Simulation summary

We ran DFT-LDA on tetragonal Li2CdBr4 in P-42m, tetragonal and found that its calculated band gap is 2.90 eV. We ran DFT-LDA on tetragonal Rb2ZnGeS4 in I-42m, tetragonal and found that its formation energy from the elements is -1.01 eV atom⁻¹. We ran optB88-vdW on TaAs2 in P6422 (remark: without LO-TO splitting) and found that its ω_max(Γ) is 202 cm-1. When TaAs2 (monoclinic, C2/m) is measured, the highest zone-centre phonon is 286.3 cm⁻¹ (single crystal, 10 K, polarized Raman scattering). We ran DFT (PBEsol) on fluorite-type PtIn2 (+2.25% strain along [110], no Poisson relaxation) and found that its minimum optical phonon frequency ω_min at the Γ point (imaginary modes negative) is 127.3 cm-1.